First-principles data

Q: What does DFT-PBEsol give for ordered Hf₀.₂₅Zr₀.₇₅N (space group #164)?
A: The electronic DOS in a window of about ±0.4 eV centered on the Fermi energy is 0.259 states/eV per atom.

Q: What does HSE06@PBE give for cerussite (PbCO3) (space group Pnma)?
A: The theoretical bandgap is 4.66 eV.
In the lab, PbCO3 (Pnma) shows a band gap of 4.4 eV.

Q: What does revPBE give for Li₄AsH (space group #88) (-0.75% uniaxial strain parallel to [001])?
A: The electron band mass is 0.33 m₀.

Task: estimate the DFT-PBE result for B1 GaN.
Answer: unit-cell edge length a 4.273 angstrom, ρ_calc 7.127 g/cm^3, mean nearest-neighbour distance 2.137 angstrom, minimum first-shell distance around Ga 2.137 angstrom and distance from gallium to the furthest atom in its first coordination sphere 2.137 angstrom
Experimentally, GaN (wurtzite, P63mc) has a density of 6.09 g/cm³ (300 K).

Q: What does DFT-PBE give for B20 RuGe (space group #198) ((001)-plane biaxial strain: -1.5%) (remark: doubtful: the gap is so narrow that the bands may be crossed or inverted)?
A: The theoretical bandgap is 0.03 eV.
As measured, unstrained RuGe (B20 cubic, P213) has a band gap of 0.15 eV (ceramic, electrical resistivity).

Task: estimate the DFT-PBEsol result for SnZr₃O₈ (space group #38) (keeping the CeZr₃O₈ lattice) (remark: doubtful).
Answer: orientationally averaged effective hole mass (harmonic average) 1.911 m₀

Task: estimate the DFT-PBE result for LiYS₂ (space group #166).
Answer: G_VRH 28.36 GPa, modulus of elasticity (Hill average) 71.23 GPa, elastic tensor component C11 112.8 GPa, elastic tensor component C12 31.62 GPa and elastic tensor component C13 21.73 GPa

Task: estimate the HSEsol result for YSc₂N₃ (space group #139) ((001)-plane biaxial strain: +0.8%).
Answer: theoretical lowest direct bandgap 1.286 eV

Q: What does DFT-PBE give for ordered Cd₀.₂Hg₀.₂Zn₀.₆Te (space group #8) (ordered Cm structure with 67% unlike-atom pairs)?
A: The volume per atom is 32.4 Å3/atom.

Task: estimate the PET-MAD-S 1.6 (machine-learned potential) result for AgTaO₃ (space group #167).
Answer: bulk modulus K 200 GPa

Task: estimate the DFT-PBE result for ordered Sr₀.₅Ba₀.₅NbO₃ (space group #225).
Answer: formation enthalpy -2.87 eV atom⁻¹

Task: estimate the DFT-PBEsol result for LuAl₂BO₆ (space group #155).
Answer: electron band mass 0.43 m₀